First-principles data

| formula | symmetry | case | functional | result | lab value |
|---|---|---|---|---|---|
| monoclinic MnTcI$_2$Br$_4$ | C2, #5 | - | r2SCAN+U | calculated band gap 1.3 eV | - |
| monoclinic ZnNi$_3$Fe$_2$O$_8$ | Cm, #8 | - | r²SCAN | formation energy -1.4 eV/atom | - |
| Cd(OH)2 | Cm | - | r2SCAN+rVV10 | calculated least direct gap 2.35 eV | - |
| cubic BiNiSe | P2$_1$3, #198 | - | r²SCAN | volume 20 Å³/atom | - |
| MnCO3·H2O | P21/c | double counting: following, kelvin: 600 | PBEsol+DMFT at 600 K, paramagnetic | gap of the paramagnet by DMFT 4.7 eV; paramagnet's largest lasting local moment along one axis by DMFT 4.9 μB; largest instantaneous local moment along one axis by DMFT 4.88 μB | - |
| CdI2-type CoO$_2$ | - | - | r²SCAN | density 4.92 g/cm³; cohesive energy 4.47 eV/atom | - |
| hexagonal Sc$_3$BeB$_4$C | P-6, #174 | - | r2SCAN+rVV10 | shear modulus 183.2 GPa; Young's modulus 412 GPa | - |
| tetragonal perovskite KCrF$_3$ | - | - | GGA-PBE | volume 15 Å³/atom | volume 14.69 Å³/atom (diffraction) |